Computed values

| Formula | Space group | Case | Functional | Result | measured |
|---|---|---|---|---|---|
| tetragonal lithium orthoantimonate (Li₃SbO₄) | No. 139 | - | DFT-r2SCAN | computed minimum direct energy gap 3.028 eV | - |
| trigonal ordered Hf₀.₅Ti₀.₅Fe₂ | No. 164 | - | MACE-MPA-0 (machine-learned potential) | Voigt–Reuss–Hill shear modulus 62.63 GPa; Young's modulus (Voigt–Reuss–Hill average) 165.6 GPa; C11 245.6 GPa; C12 116.8 GPa; C13 102.3 GPa; C33 264.0 GPa | - |
| tetragonal CuMo₈ | No. 139 | +1.5% uniaxial strain along [110] | DFT-r2SCAN | lattice constant a 9.388 Å; lattice parameter c 3.138 Å; calculated density 9.984 g/cm³; mean nearest-neighbor separation 2.676 Å; shortest Cu–X distance (X in the first shell) 2.705 Å; longest Cu–X distance (X = first-shell neighbor) 2.736 Å | - |
| monoclinic Pb₂ZnSnTe₄ | No. 10 | - | SevenNet-l3i5 (machine-learned potential) | lowest q = 0 optical phonon frequency ν_opt (minus sign if imaginary) -46.63 cm-1 | - |
| tetragonal SrLa₂Te₂F₄ | No. 139 | - | HSE12s | computed band-gap energy 1.31 eV | - |
| monoclinic Ba₂Bi₂O₇ | No. 12 | -2.4% biaxial strain in the (010) plane | PET-MAD-S 1.6 (machine-learned potential) | atomic volume 21.3 Å3/atom | - |
| orthorhombic Nb₃Ru | No. 63 | +3% biaxial strain in the (001) plane, other dimensions held | DFT-PBEsol | density of states within about 0.2 eV of the Fermi energy 0.626 states/eV per atom; ΔE vs. the undeformed cell 39.89 meV per atom; mean in-plane normal stress in the tension-positive convention 12.82 GPa | - |
| ZrN | P63/mmc | - | DFT-PBEsol | atomic volume 12.0 Å3/atom | ZrN (Fm-3m): volume = 11.99 Å³/atom (diffraction) |
| trigonal Cd₆SeTe₅ | No. 156 | - | DFT-HSE06 | computed band-gap energy 1.27 eV | - |
| monoclinic VNbCN | No. 12 | - | MS-PBEl | density of states within about 0.2 eV of the Fermi energy 0.359 states/eV per atom | - |
| rhombohedral SiCl₃ | No. 148 | -2.4% biaxial strain in the (0001) plane | HLE17 | effective mass of electrons 2.15 mₑ | - |
| orthorhombic CdSiAsN | No. 24 | - | DFT-r2SCAN | calculated density 5.415 g/cm³; mean nearest-neighbor separation 2.089 Å; lattice constant a 5.199 Å; lattice constant b 5.826 Å; lattice parameter c 9.292 Å; average of the 2 shortest interatomic distances from the N site 1.726 Å | - |